Calculated properties

K (space group P63/mmc)
functional: r2SCAN meta-GGA
mean atomic volume: 76.8 A^3/atom
expt.: K (Im-3m): volume 72.23 Å³/atom (78 K, diffraction)

TlPF₆ (space group P6₃/mmc)
functional: r²SCAN+rVV10
mean atomic volume: 14.2 A^3/atom
expt.: TlPF6 (Pa-3): volume 15.64 Å³/atom (diffraction)

SiPF₇ (space group Pmn2₁)
functional: r²SCAN+rVV10
mean atomic volume: 15.1 A^3/atom

ordered In₀.₅Ga₀.₅N (space group I4̄2d)
functional: HSE06 hybrid DFT
mean atomic volume: 13.3 A^3/atom

SnGeO₃ (space group R3̄)
functional: r2SCAN meta-GGA
mean atomic volume: 15.4 A^3/atom

PdH (space group Pbam)
functional: r2SCAN meta-GGA
mean atomic volume: 9.3 A^3/atom
expt.: PdH (Fm-3m): volume 8.52 Å³/atom (diffraction)

olivine-type Ca₂GeS₄
functional: r²SCAN+rVV10
mean atomic volume: 25.0 A^3/atom

orthorhombic Ga₂Se₃ (space group Imm2)
functional: HSE06+D3
mean atomic volume: 23.8 A^3/atom
expt.: Ga2Se3 (Cc): volume 24.56 Å³/atom (diffraction)

Ca₄NiO₅ (space group C2/m)
functional: r2SCAN meta-GGA
mean atomic volume: 12.7 A^3/atom

HgCdAsBr (space group P2/m)
functional: r²SCAN+rVV10
mean atomic volume: 29.3 A^3/atom

Hg₂ZnAs₂ (space group P2₁2₁2₁)
functional: r²SCAN+rVV10
mean atomic volume: 24.5 A^3/atom

Na₂Si₂O₅ (space group P2₁)
functional: r2SCAN meta-GGA
mean atomic volume: 13.0 A^3/atom
expt.: Na2Si2O5 (P21/c): volume 13.64 Å³/atom (diffraction)

Os₂Si (space group Fm3̄m)
functional: r2SCAN meta-GGA
mean atomic volume: 14.8 A^3/atom

NiPtS₂ (space group Pmna)
functional: r²SCANh
mean atomic volume: 17.1 A^3/atom

ScInTe3 (space group Cmc21)
functional: r²SCAN+rVV10
mean atomic volume: 33.0 A^3/atom

PON (space group R32)
functional: r2SCAN meta-GGA
mean atomic volume: 14.1 A^3/atom